Calculated properties

crystal & space group & theory & result & experiment \\
\hline
α-tungsten (310) surface & - & DFT (PBE) & work function 4.08 eV & work function 4.6 eV ((310) face, bias-dependent single-photon photoemission onset) \\
La$_{3}$Au$_{2}$Si$_{2}$ & #71 & DFT (r2SCAN) & energy of formation -0.85 eV per atom & - \\